Computed values

| compound | symmetry | system | lab value | theory | remark | result |
|---|---|---|---|---|---|---|
| SnAgGd | P6_3mc | - | - | r2SCAN, quasi-harmonic to first order | - | r2SCAN-calculated average linear thermal expansivity at T = 300 K 13.3 10⁻⁶/K; mean α_L (r²SCAN, 300–1000 K) 13.5 10⁻⁶/K; r2SCAN Grüneisen parameter γ at 300 K 1.74; (∂P/∂T)_V at 300 K (r2SCAN) 2.90 MPa/K |
| MgCd2S3 | Imm2 | - | - | strained cells' stresses (r2SCAN+rVV10) | - | longitudinal elastic stiffness given to AMSET 85 GPa |
| sodium orthostannate | P-1 | - | - | r2SCAN+rVV10 | - | shear elastic modulus 27 GPa; tensile modulus 69 GPa |
| ordered Cd0.25Zn0.75Se | P-43m | - | - | PBEsol, on the structure from HSEsol | - | PBEsol high-frequency dielectric constant 7.61 |
| platinum digermanide | Pnnm | - | - | Eliashberg theory (on r2SCAN's linear response, with PBEsol's spin-orbit correction) | - | r2SCAN electronic specific heat coefficient γ, including any spin-orbit correction 3.17 mJ/(mol K²); T_c (anisotropic Eliashberg, r2SCAN, any SOC correction included) 0.4 K; total EPC strength 0.43; isotropic Eliashberg T_c 0.4 K; clean-limit London penetration depth (r2SCAN, with any spin-orbit correction) 60 nm; ξ_clean (r²SCAN, incl. spin-orbit coupling correction, if any) 1597 nm |
| Ti4CO5 | C2/m | - | - | r²SCAN | - | ρ 4.34 g/cm^3; decomposition energy ΔE_d (compound minus competing phases) 51 meV per atom; cohesive energy E_c 6.81 eV atom⁻¹; D(E_F) 0.39 per eV per atom |
| Pd4Mn | Cmmm | - | - | r2SCAN, Reuss's bound at 300 K | - | r2SCAN Reuss-averaged bulk modulus at 300 K 156.4 GPa |
| GaTi3N | Cmcm | - | - | r²SCAN | - | ρ 5.57 g/cm^3; decomposition energy ΔE_d (compound minus competing phases) -63 meV per atom; cohesive energy E_c 5.50 eV atom⁻¹; D(E_F) 0.56 per eV per atom |
| CdBeGe2As4 | I-4 | - | - | HSE | - | calculated smallest valence-to-conduction band separation at the same k-point 1.11 eV |
| dialuminum triselenide | Cc | start: r²SCAN | band gap = 3.1 eV | G₀W₀@r2SCAN | - | smallest direct quasiparticle gap from G0W0 on top of r2SCAN 3.58 eV; direct QP gap minus fundamental QP gap (G_0W_0 from r2SCAN) 0.02 eV |
| Ca3ZnAl | Cmcm | - | - | vdW-DF-cx | - | enthalpy of formation -0.2 eV atom⁻¹ |
| CoNa2GeO4 | Pc | - | - | r2SCAN+U | without LO-TO splitting | highest Γ-point phonon frequency 771 cm-1 |
| CaAu2 | Imma | (011) surface | - | r²SCAN | - | work function Φ 3.8 eV |
| Sn2ZnHgSb4 | I-4 | - | - | r2SCAN+rVV10 | - | ρ 6.30 g/cm^3; decomposition energy ΔE_d (compound minus competing phases) 26 meV per atom; cohesive energy E_c 2.59 eV atom⁻¹; D(E_F) 0.00 per eV per atom |
| Nd3Ag4Sn4 | Immm | - | - | r²SCAN | - | enthalpy of formation -0.6 eV atom⁻¹ |
| SnCaF4 | P4/mmm | - | - | r²SCAN | - | cell volume per atom 15 Å^3/atom |
| ZrCoGa | P-62m | - | - | r2SCAN+DMFT at 600 K with a fixed double counting, paramagnetic, from the conductivity under 0.5 eV | - | ħω_p (DMFT, σ(ω) integrated from 0 to 0.5 eV) 3.60 eV |
| InCuSeS | Cc | - | - | r²SCAN | - | ρ 5.26 g/cm^3; decomposition energy ΔE_d (compound minus competing phases) 2 meV per atom; cohesive energy E_c 3.54 eV atom⁻¹ |
| NbBiBa2O6 | R-3 | - | - | the Bethe-Salpeter equation for an X-ray absorption spectrum (on r2SCAN's bands) | - | BSE-calculated cross-section σ at the first peak of the oxygen K-edge NEXAFS spectrum 1.40 Mb |
| Zr3N2(10-10) | R-3c | - | - | r²SCAN | - | work function Φ 3.3 eV |
| InScTe3 | Cmc2_1 | - | - | r2SCAN with the gap of HSE06, with independent particles | - | largest principal refractive index at 1310 nm 3.29 |
| Ba3SrNb2O9 | P63/m | (0001) surface | - | r²SCAN | - | surface energy σ 0.8 J m⁻² |
| Pr2PbS4(100) | I-42d | - | - | r2SCAN+rVV10 | - | surface energy σ 0.7 J m⁻² |
| ordered Sc0.25Al0.75N | Amm2 | - | - | r²SCAN | - | enthalpy of formation -1.6 eV atom⁻¹ |
| PbTiB2O6 | R-3 | - | - | HSE | - | magnetization M 0.0 μB/atom |
| spinel CdIn2O4 | Fd-3m | - | - | r²SCAN | - | lattice thermal conductivity κ_a at 300 K from r2SCAN BTE calculations 16.59 W/mK; κ_L along b at 300 K (r2SCAN, phonon BTE) 16.59 W/mK; phonon thermal conductivity along the c axis at 300 K from r2SCAN Boltzmann transport calculations 16.59 W/mK; Λ at κ_cum/κ_L = 0.5 (r2SCAN phonon BTE, 300 K) 168.3 nm; isotopically pure average lattice thermal conductivity at 300 K (r2SCAN, BTE) 16.72 W/mK; τ_4ph⁻¹/τ_tot⁻¹ for heat-carrying modes (r2SCAN-BTE, T = 300 K) 4.6 % |
| Ga2Cu2TeS3 | C2 | - | - | r2SCAN's bands fitted to HSE06's (with spin-orbit coupling) | - | SOC-included HSE06 gap of the input bands 1.73 eV |
| RhNi3Hf4 | Pmm2 | - | - | r²SCAN | - | magnetization M 0.0 μB/atom |
| BaBi2O7B2 | P6_3/m | - | - | Meep, on r2SCAN+rVV10 with the gap of HSE06 | - | metalens zone efficiency at 532 nm 31.9 % |
| niobia | Pmmn | - | Nb2O5 (orthorhombic, Pbam): band gap = 3.5 eV | HSE | - | calculated smallest valence-to-conduction band separation at the same k-point 4.50 eV |
| Mg3TeSe2 | Cmc2_1 | temperature: 600, bands: hse06, carriers: holes, doping: 19 | - | AMSET without the carriers' screening of phonons (r2SCAN's bands fitted to HSE06's, with spin-orbit coupling) | - | AMSET-predicted Seebeck coefficient α at n_h = 10¹⁹ cm⁻³ and T = 600 K 474 uV/K; maximum p-type power factor at 600 K from AMSET 2.8 μW/(cm K²); maximum p-type power factor along the best axis at 600 K from AMSET 4.5 μW/(cm K²); p-type power factor anisotropy at 600 K (AMSET, best-axis peak over worst-axis value at the same doping) 2.7; dimensionless figure of merit at 600 K, optimized over hole concentration, for an assumed phonon thermal conductivity 0.15 |
| ScGaO3 | P63cm | - | - | a photodiode's simulation (drift-diffusion, with HSE06's gap and AMSET on r2SCAN's bands) | - | photodiode cut-off frequency 8.80 GHz; efficiency-bandwidth product 8.80 GHz; saturation photocurrent per unit area 875.7 A/cm²; quantum efficiency at a wavelength of 193 nm 100 % |